r2SCAN gives tetragonal Sc4Au3Cu (P4/mmm) ((001) plane strained biaxially by -0.75%) an a-axis lattice constant of 3.325 Å, a c-axis length of 13.53 Å, a density of 9.261 g/cc, a mean NN distance of 2.885 Å, a minimum first-shell distance around Cu of 2.836 Å and a maximum first-shell Cu–neighbour separation r_max of 2.836 Å.
r2SCAN gives orthorhombic Ti3Ta2NbGe4 (Amm2) ((001) plane strained biaxially by +1%) an a-axis lattice constant of 3.532 Å, a b lattice parameter of 9.682 Å, a c-axis length of 9.588 Å, a density of 9.004 g/cc, a mean NN distance of 2.581 Å and a minimum first-shell distance around Nb of 2.624 Å.
r2SCAN gives monoclinic Ge5C7 (Cm) ((001) plane strained biaxially by -1.2%) an a-axis lattice constant of 10.31 Å, a b lattice parameter of 2.965 Å, a c-axis length of 9.369 Å, a density of 5.624 g/cc, a mean NN distance of 1.769 Å and a minimum first-shell distance around C of 1.580 Å.
PBEsol gives orthorhombic In3AlAs2Sb2 (Pmm2) an a-axis lattice constant of 4.378 Å, a b lattice parameter of 4.403 Å, a c-axis length of 12.41 Å, a density of 5.310 g/cc and a mean NN distance of 2.657 Å.
PBEsol predicts that trigonal SnPt3Te8 (P-3m1) has an a-axis lattice constant of 8.179 Å, a c-axis length of 5.253 Å, a density of 9.411 g/cc and a mean NN distance of 2.724 Å.
r2SCAN gives C11b Cr2Al (I4/mmm) an a-axis lattice constant of 2.929 Å, a c-axis length of 8.636 Å, a density of 5.870 g/cc, a mean NN distance of 2.443 Å, a minimum first-shell distance around Al of 2.616 Å and a maximum first-shell Al–neighbour separation r_max of 2.929 Å. Experiment gives Cr2Al (I4/mmm) a = 3.01 Å (MoSi2 type) and a density of 5.633 g/cm³ (X-ray).
r2SCAN predicts that orthorhombic Ba2Lu2O5 (Ima2) ((100) plane strained biaxially by +1.5%) has an a-axis lattice constant of 16.35 Å, a b lattice parameter of 6.418 Å, a c-axis length of 6.233 Å, a density of 7.154 g/cc, a mean NN distance of 2.264 Å and a minimum first-shell distance around Ba of 2.661 Å.
r2SCAN predicts that IrO2 (P42/mnm) has an a-axis lattice constant of 4.487 Å, a c-axis length of 3.162 Å, a density of 11.70 g/cc and a mean NN distance of 1.958 Å. In the lab, IrO2 (P42/mnm) shows a = 4.49, c = 3.14 Å (rutile) and a density of 11.66 g/cm³ (tetragonal).
r2SCAN gives tetragonal Pd4Zn3Al (I4/mmm) an a-axis lattice constant of 4.383 Å, a c-axis length of 11.64 Å, a density of 9.633 g/cc and a mean NN distance of 2.625 Å.
r2SCAN gives orthorhombic Sr3Al2Ge2 (Immm) ((100) plane strained biaxially by -1.5%) an a-axis lattice constant of 4.256 Å, a b lattice parameter of 4.798 Å, a c-axis length of 18.94 Å, a density of 3.968 g/cc, a mean NN distance of 2.879 Å and a minimum first-shell distance around Sr of 3.286 Å.
r2SCAN predicts that hexagonal Zr6IrBiSb (P-6) has an a-axis lattice constant of 7.929 Å, a c-axis length of 3.679 Å, a density of 8.874 g/cc and a mean NN distance of 2.866 Å.
HSE06 predicts that InAl5As3P3 (P3m1) (-2.25% uniaxial strain along [11-20]) has an a-axis lattice constant of 3.985 Å, a c-axis length of 19.66 Å, a density of 3.538 g/cc, a mean NN distance of 2.404 Å, a minimum first-shell distance around In of 2.535 Å and a maximum first-shell In–neighbour separation r_max of 2.619 Å.
HSE06 predicts that orthorhombic Mg2VO3 (Immm) (ε_[010] = -1%, uniaxial) has an a-axis lattice constant of 2.972 Å, a b lattice parameter of 4.211 Å, a c-axis length of 9.063 Å, a density of 4.321 g/cc, a mean NN distance of 2.088 Å and a minimum first-shell distance around O of 2.080 Å.
r2SCAN gives monoclinic Y2CoIr2Rh (C2/m) an a-axis lattice constant of 8.789 Å, a b lattice parameter of 5.334 Å, a c-axis length of 5.163 Å, a density of 11.81 g/cc, a mean NN distance of 2.710 Å and a cell angle beta (conventional cell) of 122.7 degrees.
r2SCAN+D3(BJ) predicts that tetragonal Pd5SnTe2 (I4/mmm) has an a-axis lattice constant of 4.013 Å, a c-axis length of 19.50 Å, a density of 9.586 g/cc, a mean NN distance of 2.686 Å, a minimum first-shell distance around Sn of 2.815 Å and a maximum first-shell Sn–neighbour separation r_max of 2.837 Å.
r2SCAN predicts that ε-Au3In ((001) plane strained biaxially by +1.5%) has an a-axis lattice constant of 4.768 Å, a b lattice parameter of 6.115 Å, a c-axis length of 5.098 Å, a density of 15.77 g/cc, a mean NN distance of 2.927 Å and a minimum first-shell distance around In of 2.930 Å. As measured, Au3In (Pmmn) has a = 4.746, b = 5.864, c = 5.168 Å (diffraction, on the paper's own axes).
r2SCAN+rVV10 predicts that tetragonal GeSn2Zn3O6 (P4mm) (P = 2 GPa) has an a-axis lattice constant of 3.792 Å, a c-axis length of 11.58 Å, a density of 6.005 g/cc, a mean NN distance of 2.033 Å, a minimum first-shell distance around Ge of 2.101 Å and a maximum first-shell Ge–neighbour separation r_max of 2.101 Å.
HSE06 predicts that RbKCdO2 (I4mm) (+1.5% biaxial strain in the (001) plane) has an a-axis lattice constant of 4.108 Å, a c-axis length of 14.29 Å, a density of 3.704 g/cc, a mean NN distance of 2.270 Å, a minimum first-shell distance around O of 1.967 Å and a maximum first-shell O–neighbour separation r_max of 1.967 Å.
PBEsol predicts that Np2Te5 (P42/nmc) (+1.5% uniaxial strain along [110]) has an a-axis lattice constant of 5.951 Å, a c-axis length of 10.95 Å, a density of 9.525 g/cc, a mean NN distance of 2.997 Å, a minimum first-shell distance around Te of 2.903 Å and a maximum first-shell Te–neighbour separation r_max of 3.396 Å.
HSE06+D3 gives rhombohedral F (R-3m) (P = 2 GPa) (remark: doubtful: two programs disagree under rVV10) an a-axis lattice constant of 2.960 Å, a c-axis length of 10.47 Å, a density of 2.382 g/cc, a mean NN distance of 1.388 Å, a minimum first-shell distance around F of 1.388 Å and a maximum first-shell F–neighbour separation r_max of 1.388 Å. When F2 (solid) at ambient pressure is measured, the density is 1.9 g/cm³.
PBEsol predicts that tetragonal Cs2CuAuCl6 (I4/mmm) has an a-axis lattice constant of 7.096 Å, a c-axis length of 10.69 Å, a density of 4.558 g/cc and a mean NN distance of 2.550 Å.
r2SCAN+D3(BJ) gives monoclinic NbPt2S4Se2 (C2/m) (P = 6 GPa) an a-axis lattice constant of 17.84 Å, a b lattice parameter of 3.519 Å, a c-axis length of 5.233 Å, a density of 7.780 g/cc, a mean NN distance of 2.412 Å and a minimum first-shell distance around Pt of 2.359 Å.
r2SCAN gives trigonal CV2 (P-3m1) (ε_[0001] = +2.4%, uniaxial) an a-axis lattice constant of 2.866 Å, a c-axis length of 4.610 Å, a density of 5.769 g/cc, a mean NN distance of 2.022 Å, a minimum first-shell distance around C of 2.022 Å and a maximum first-shell C–neighbour separation r_max of 2.022 Å. In experiments on unstrained CV2 (Mo2C type, P-3m1), a = 2.9, c = 4.587 Å and the density is 5.75 g/cm³ (x-ray).
PBEsol predicts that orthorhombic In2AgSb (Amm2) has an a-axis lattice constant of 4.558 Å, a b lattice parameter of 5.357 Å, a c-axis length of 8.957 Å, a density of 6.975 g/cc and a mean NN distance of 2.785 Å.